Calculated properties

Compound & Space group & System & observed & Theory & Volume [Å³/atom] \\
\hline
layered LCO & R-3m, rhombohedral & biaxial ε∥ = -1%, (10-10) plane & unstrained LiCoO2 (R-3m): volume 8.06 Å³/atom (diffraction) & WC & 7.8 \\
Al4P3As & R3m & - & - & PET-OMAD-S (machine-learned potential) & 21.0 \\
zinc-blende AlP & F$\bar{4}$3m, #216 & - & - & PBEsol & 20.5 \\
YP & Fm$\bar{3}$m, #225 & - & volume 22.57 Å³/atom (diffraction) & r2SCAN & 22.9 \\
NaCl-type BaS & - & (111) biaxial strain, ε = +0.75% & unstrained BaS (Fm-3m): volume 32.58 Å³/atom (diffraction) & PBEsol & 32.1 \\
hcp Cd & - & - & volume 21.59 Å³/atom (diffraction) & PBE & 22.8 \\
InAl2NAs2 & I-4m2 & - & - & rSCAN & 19.1 \\
rock-salt RbI & Fm-3m & - & volume 49.47 Å³/atom (diffraction) & PBEsol & 48.5 \\
Pt & Fm-3m & - & volume 15.08 Å³/atom (diffraction) & GFN1-xTB (tight binding) & 17.3 \\
NaCl-type ScSb & - & - & volume 24.87 Å³/atom (diffraction) & PET-OMAD-S (machine-learned potential) & 24.4 \\
Ag3Al & Fm-3m & - & - & MACE-MPA-0 (machine-learned potential) & 17.1 \\
D022 Al$_{3}$Ti & I4/mmm, #139 & +1% [110] uniaxial strain & - & MACE-MPA-0 (machine-learned potential) & 15.7 \\
B$_{2}$NP & Cm, #8 & -1.5% [010] uniaxial strain & - & GFN1-xTB (tight binding) & 9.7 \\
In$_{2}$Au & Fm$\bar{3}$m, #225 & pressurized to 4 GPa & In2Au (Fm-3m) at ambient pressure: volume 22.91 Å³/atom (diffraction) & optB88-vdW & 23.6 \\
CaF2-type Al$_{2}$Pt & - & - & volume 17.20 Å³/atom (diffraction) & r2SCAN & 17.2 \\
Sc2ZnCd & Fm-3m & - & - & PBEsol & 19.7 \\
MoTaN & P3m1, #156 & - & MoTaN (P4/nmm): volume 12.34 Å³/atom (diffraction) & PBE & 13.0 \\
Nb & Im-3m & - & volume 18.56 Å³/atom (diffraction) & PBEsol & 17.5 \\
Föppl-structure LiO & - & (11$\bar{2}$0) biaxial strain, ε = -1.5% & unstrained LiO (P63/mmc): volume 8.37 Å³/atom (diffraction) & AM05 & 8.0 \\
K$_{2}$ClF & P4/mmm, #123 & - & - & PBEsol & 25.4 \\
CaBe2P2 & P-3m1 & - & - & PET-OMAD-S (machine-learned potential) & 15.6 \\
ZnBeS$_{2}$ & P$\bar{4}$m2, #115 & -3.6% [100] uniaxial strain & - & PET-OMAD-S (machine-learned potential) & 16.3 \\
PtS & P4$_{2}$/mmc, #131 & pressurized to 8 GPa & PtS (P42/mmc) at ambient pressure: volume 18.36 Å³/atom (diffraction) & PBEsol & 17.3 \\
GaSb-I & - & (001) biaxial strain, ε = -1.2% & - & PBE+D3 & 29.0 \\
L12 Ni$_{3}$Si & - & +0.8% [111] uniaxial strain & - & PBE & 10.8 \\
CaH$_{2}$ & Fm$\bar{3}$m, #225 & - & CaH2 (Pnma): volume 12.23 Å³/atom (293 K, diffraction) & LDA & 12.4 \\
zinc-blende CdTe & F-43m & +1.6% uniaxial strain along [110] & unstrained CdTe (F-43m): volume 34.01 Å³/atom (diffraction) & PBEsol & 34.4 \\
NaCl-type SrSe & - & - & volume 30.23 Å³/atom (diffraction) & PBEsol & 29.9 \\
Pt$_{2}$Si$_{3}$ & P$\bar{3}$m1, #164 & - & - & PBEsol & 15.8 \\
AlTi & P$\bar{6}$m2, #187 & - & - & PBEsol & 16.2 \\
ZnO & F$\bar{4}$3m, #216 & (001) biaxial strain, ε = -1% & unstrained ZnO (P63mc): volume 11.90 Å³/atom (293 K, diffraction) & PET-OMAD-S+D3(BJ) (machine-learned potential) & 11.5 \\
rhombohedral Sb & R-3m & at 2 GPa & Sb (R-3m) at ambient pressure: volume 30.14 Å³/atom (diffraction) & PET-OMat-S (machine-learned potential) & 30.5 \\